Calculated properties

Ag3BO3 in R-3c by r²SCAN => average volume per atom 13.6 Å³/atom; vs measured: volume = 13.59 Å³/atom (diffraction)
orthorhombic ErMgNi in Cmcm, orthorhombic by r²SCAN => average volume per atom 20.4 Å³/atom